First-principles data

At the DFT-PBE level, MnAl2B6 (space group R-3m) shows a net spin moment of 0.11 μ_B/atom. At the rev-vdW-DF2 level, trigonal ordered WS₀.₅Se₁.₅ (space group P3m1, #156) (-1.2% (0001) biaxial strain) shows a lattice strain Δd/d0 of the (0001) planes of 0.539 %. According to DFT-r2SCAN, wurtzite AlSb (space group P6₃mc, #186) has a lattice parameter a of 4.358 angstrom, a c lattice constant of 7.184 angstrom, a D_calc of 4.180 g cm⁻³, an average nearest-neighbor distance ⟨dNN⟩ of 2.675 angstrom, a minimum first-shell distance around Sb of 2.675 angstrom and a maximum first-shell bond length around antimony of 2.685 angstrom. Experimentally, AlSb (F-43m) has a density of 4.26 g/cm³ (300 K). According to HSE06@PBE, monoclinic Li₂GaAlO₄ (space group C2/m, #12) (+1.5% (010) biaxial strain) has a calculated Eg of 6.31 eV. At the rSCAN level, Sr2ZrTiO6 (space group Fm-3m) (remark: doubtful: it includes the strain energy of another functional's geometry) shows a ΔHf of -3.54 eV per atom. According to HSE06@PBE, monoclinic ordered Ge₁.₅Si₁.₅N₄ (space group C2, #5) (uniaxial strain ∥ [001]: -3%) has a calculated Eg of 4.29 eV. At the DFT-HSE06 level, an ultrathin sheet of NiO (remark: doubtful: this k-mesh is coarse for a metal) shows an electron work function of 4.90 eV. At the DFT-PBE level, orthorhombic Zr₅Fe₂B₂C₅ (space group Cmmm, #65) shows a net spin moment of 0.00 μ_B/atom. At the CHGNet 0.3.0 (machine-learned potential) level, rhombohedral ordered Mg₀.₅Zn₀.₅O (space group R3̄m, #166) (ε_biax = +2% in the (0001) plane, all other strains zero) shows an energy relative to the unstrained structure of 8.784 meV/atom and a direction-averaged in-plane stress σip (positive for tension) of 6.756 GPa. According to DFT-PBE, LiC (space group Immm) (+2% biaxial strain in the (001) plane) has a volume of 12.2 Å³ per atom. As measured, unstrained LiC (Immm) has a volume of 11.99 Å³/atom (diffraction). According to DFT-PBE, CuPt-ordered InGaSb2 (space group R3m) has a volume of 33.3 Å³ per atom. At the DFT-PBE level, In2Au2O3Te3 (space group C2) shows a density of electronic states g(E) within roughly 0.2 eV on either side of the Fermi level of 0.194 states/eV per atom.